Simulation summary

DFT (PBEsol) predicts that Rb$_2$TiCl$_2$Br$_4$ [C2/m] (remark: without LO-TO splitting) has a highest phonon wavenumber at q = 0 (without LO–TO splitting) of 337 1/cm.
DD-RSH-CAM predicts that Ag$_2$GaBSSe$_3$ [P1] ((001) in-plane biaxial strain of +2%, no out-of-plane cell relaxation) has a calculated E$_{gap}$ of 2.3 eV.
HSE06 hybrid DFT predicts that BaBi$_2$S$_2$O$_4$ [C2] has a formation energy referenced to the P-31m phases of BaBi$_2$O$_6$ and BaBi$_2$S$_6$ of 4.232 meV per atom.
PBEsol+DMFT gives NbPdGa [P-6m2] a calculated E$_{gap}$ of 0.0 eV.
DFT (PBEsol) predicts that SrCuSeF [P4/nmm] (+2% [110] uniaxial strain, lateral dimensions fixed) has a calculated smallest direct gap of 1.201 eV. Experiment gives SrCuSeF (P4/nmm) an optical gap of 2.8 eV (at an unstated temperature, by optical transmission, on a film).
DFT (PBEsol) predicts that CaLa$_2$Ga [P4mm] has a compression modulus of 29 GPa.
vdW-DF-cx gives Mg$_2$Zn$_3$CdSe$_4$Te$_2$ [P1] an average electron effective mass of 0.13 m₀.
HSE06 hybrid DFT predicts that Na$_2$RbPS$_4$ [I-42m] has a calculated E$_{gap}$ of 3.8 eV.
r2SCAN meta-GGA gives Cs$_2$ThAu$_2$Te$_4$ [C2/m] (remark: doubtful) an ε(0) of 11.
SevenNet-0 (machine-learned potential) gives Co2Ni3Ru3 [Immm] a compression modulus of 248 GPa.
r2SCAN meta-GGA gives La$_3$P$_2$O [Immm] a formation energy from the elements of -2.1 eV atom⁻¹.
r²SCAN+SOC predicts that YRhAuIn [Pmmm] has a mean atomic volume of 20 Å³/atom.